formula  symmetry  case  lab value  functional  average volume per atom [Å^3/atom]
α-B  R-3m  +0.75% uniaxial strain along [1-100]  unstrained B (R-3m): volume = 7.32 Å³/atom (diffraction)  DFT-r2SCAN  7